r2SCAN+rVV10 predicts that HfZr$_{3}$STe$_{7}$ [P3m1, No. 156] (remark: without LO-TO splitting) has a highest phonon wavenumber at q = 0 (without LO–TO splitting) of 276 cm⁻¹. AM05 predicts that Hf$_{2}$AlC [R-3m, No. 166] has a mean atomic volume of 16.2 A^3/atom. r2SCAN predicts that Mg$_{3}$PtAu$_{2}$ [P4/mmm, No. 123] has a ρλ along the c-axis of 12.27 10⁻¹⁶ Ω m². PBEsol predicts that ordered CsCl$_{0.5}$Br$_{0.5}$ [P4/mmm, No. 123] (remark: without LO-TO splitting) has a highest phonon wavenumber at q = 0 (without LO–TO splitting) of 88 cm⁻¹. GW (G0W0 from HSE06) gives CsZnBiF$_{6}$ [P312, No. 149] (biaxial ε$_{∥}$ = -1.5%, (10-10) plane) a calculated E$_{gap}$ of 7.85 eV. r2SCAN+D3(BJ) predicts that Sc$_{3}$In$_{2}$GaN$_{6}$ [P3m1, No. 156] (+1.12% [1-100]/[0001] shear strain) has a calculated direct band gap of 1.614 eV. r2SCAN gives Y$_{3}$Au$_{2}$Zn [P4/mmm, No. 123] a mean atomic volume of 22.9 A^3/atom. DD-PBE0 gives GaAl$_{2}$N$_{3}$ [Imm2, No. 44] (at 20 gigapascals) a calculated direct band gap of 5.234 eV. In experiments on GaAl2N3 (alloy, P63mc), the band gap is 4.87 eV (film, optical transmittance and reflectance).